monoclinic TaW5Mo2 (No. 6) was studied in DFT (PBEsol), where its lattice constant a equals 2.743 Å, its lattice constant b equals 4.468 Å and its lattice constant c equals 10.35 Å. Within HSE06@PBE, the (010) surface of MgZn2O3 (Imm2) (9.8 Å film) is found to have a theoretical smallest direct gap of 3.412 eV. When MgZn2O3 (alloy, P63mc) is measured, the band gap is 3.99 eV (film, optical transmission).